## zinc-blende HgSe (F-43m), (001) biaxial strain, ε_∥ = +2.4%, ε_⊥ = 0
PET-OMat-S (machine-learned potential) results
ΔE vs. the undeformed cell: 8.898 meV atom⁻¹
mean in-plane stress σ_∥ (positive = tensile): 1.849 GPa

## rhombohedral InScO3 (R3c), (10-10) biaxial strain, ε_∥ = +1%, ε_⊥ = 0
PBEsol results
calculated VBM–CBM gap: 2.73 eV

## cubic perovskite RbGeI3
HSE06@PBE results
calculated VBM–CBM gap: 0.75 eV

## tetragonal ZrGeO4 (I-4m2)
LDA results
remark: doubtful
hole effective mass m_h* harmonically averaged over directions: 5.190 m₀

## CuPt-ordered In2AsSb (R3m), +2.4% shear deformation between [1-100] and [11-20]
PET-MAD-S 1.6 (machine-learned potential) results
ΔE vs. the undeformed cell: 1.129 meV atom⁻¹
shear stress: 0.524 GPa

## tetragonal CuNaO (I4/mmm), (001) plane strained biaxially by -1%
LDA results
cell volume per atom: 13.9 Å³ per atom
measured: unstrained CuNaO (I4/mmm): volume 15.27 Å³/atom (diffraction)

## cubic Ga3AlN4 (P-43m)
LDA results
electron effective mass: 0.22 m₀

## rhombohedral Al2Cd4AgIr (R3m), at a pressure of 5 GPa
PBE results
average DOS within approximately ±0.2 eV of the Fermi level: 0.369 states/eV per atom